Simulation summary

## LuNbS4 (C2/c)
PBEsol results
average volume per atom: 20.2 Å^3/atom

## FeCo2PtN (P4/mmm, tetragonal)
PBEsol results
average volume per atom: 10.7 Å^3/atom

## δ′-dititanium nitride, (110) plane strained biaxially by +1.5%
PET-OMAD-S (machine-learned potential) results
average volume per atom: 12.6 Å^3/atom
expt.: unstrained Ti2N (I41/amd): volume = 12.58 Å³/atom (diffraction)

## CdHgZn2S4 (Aem2)
PET-OMAD-S (machine-learned potential) results
average volume per atom: 21.9 Å^3/atom